{"compound": "Sr3Au8", "space_group": "Immm, orthorhombic", "method": "MS2", "E_form [eV atom⁻¹]": -0.50}
{"compound": "LiMgPO4", "space_group": "Cmcm, orthorhombic", "method": "r²SCAN", "E_form [eV atom⁻¹]": -2.76}
{"compound": "CoNi", "space_group": "R-3m, rhombohedral", "method": "r²SCAN", "E_form [eV atom⁻¹]": 0.02}
{"compound": "Ce3Ni6Ga5", "space_group": "Immm, orthorhombic", "method": "r²SCAN", "E_form [eV atom⁻¹]": -0.55}
{"compound": "BaCr2O4", "space_group": "Pmmn, orthorhombic", "method": "HSE06", "E_form [eV atom⁻¹]": -2.53}
{"compound": "V3O6(AsO4)", "space_group": "P-4, tetragonal", "method": "r2SCAN+U", "E_form [eV atom⁻¹]": -2.06}
{"compound": "HfNb2C2", "space_group": "Immm, orthorhombic", "method": "r²SCAN", "E_form [eV atom⁻¹]": -0.74}
{"compound": "TiNiPt6", "space_group": "P4/mmm, tetragonal", "method": "r²SCAN", "E_form [eV atom⁻¹]": -0.54}
{"compound": "HfMoN2", "space_group": "P6_3/mmc, hexagonal", "method": "HSE06", "E_form [eV atom⁻¹]": -0.83}
{"compound": "NbTe4", "space_group": "P4/mcc, tetragonal", "method": "r2SCAN+rVV10", "E_form [eV atom⁻¹]": -0.37}
{"compound": "Hf3Ge2", "space_group": "P4/mbm, tetragonal", "method": "r²SCAN", "E_form [eV atom⁻¹]": -0.76}
{"compound": "Cu3Mn3O8", "space_group": "P4_32_12, tetragonal", "method": "r2SCAN+U", "E_form [eV atom⁻¹]": -1.45}
{"compound": "Gd4CoCd", "space_group": "F-43m, cubic", "method": "r²SCAN", "E_form [eV atom⁻¹]": -0.17}
{"compound": "MnTi3Se6", "space_group": "R-3", "method": "r2SCAN+rVV10", "E_form [eV atom⁻¹]": -1.28}
{"compound": "tetragonal LaC2", "space_group": "I4/mmm, tetragonal", "observed": "formation enthalpy -17 kcal/mol, or -0.246 eV/atom (298 K)", "method": "r²SCAN", "E_form [eV atom⁻¹]": -0.32}
{"compound": "Ga4Sb3P", "space_group": "P-43m", "method": "r2SCAN+rVV10", "E_form [eV atom⁻¹]": -0.23}
{"compound": "Ag2HgGeSe4", "space_group": "I-42m", "method": "r2SCAN+rVV10", "E_form [eV atom⁻¹]": -0.22}
{"compound": "Zr5BN4", "space_group": "I4/m, tetragonal", "method": "r²SCAN", "E_form [eV atom⁻¹]": -1.72}
{"compound": "TbNiGe", "space_group": "Pnma, orthorhombic", "method": "r²SCAN", "E_form [eV atom⁻¹]": -0.84}
{"compound": "AgCd2InS4", "space_group": "Pmn2_1, orthorhombic", "method": "r2SCAN+rVV10", "E_form [eV atom⁻¹]": -0.67}
{"compound": "YRh3B2", "space_group": "P6/mmm, hexagonal", "system": "NSP calculation", "method": "r²SCAN", "E_form [eV atom⁻¹]": -0.77}
{"compound": "Hf3FeCo8", "space_group": "R3m, rhombohedral", "method": "r²SCAN", "E_form [eV atom⁻¹]": -0.22}
{"compound": "LiCr2(PO4)3", "space_group": "Cc, monoclinic", "method": "HSE06", "E_form [eV atom⁻¹]": -2.18}
{"compound": "Ba2ZnAs2", "space_group": "Ibam, orthorhombic", "method": "r2SCAN+rVV10", "E_form [eV atom⁻¹]": -1.17}
{"compound": "BiTe", "space_group": "P-3m1, trigonal", "observed": "formation enthalpy -34 kJ/mol, or -0.1762 eV/atom (298 K, EMF of concentration cells)", "method": "optB86b-vdW", "E_form [eV atom⁻¹]": -0.19}
{"compound": "Ba2InSbS5", "space_group": "Pnma, orthorhombic", "method": "r2SCAN+rVV10", "E_form [eV atom⁻¹]": -1.44}
{"compound": "Al2BiP", "space_group": "I-42d, tetragonal", "method": "r2SCAN+rVV10", "E_form [eV atom⁻¹]": -0.30}
{"compound": "FeCd", "space_group": "P6/mmm, hexagonal", "method": "r²SCAN", "E_form [eV atom⁻¹]": 0.36}
{"compound": "Sr4Zn3Ga", "space_group": "Pm, monoclinic", "method": "r²SCAN", "E_form [eV atom⁻¹]": -0.27}
{"compound": "BaRhSn", "space_group": "P2_1/c, monoclinic", "method": "r²SCAN", "E_form [eV atom⁻¹]": -0.67}
{"compound": "NaCl-type PaC", "method": "r²SCAN", "E_form [eV atom⁻¹]": -0.57}
{"compound": "Cs3HSe2O8", "space_group": "C2/m", "method": "r²SCAN", "E_form [eV atom⁻¹]": -1.39}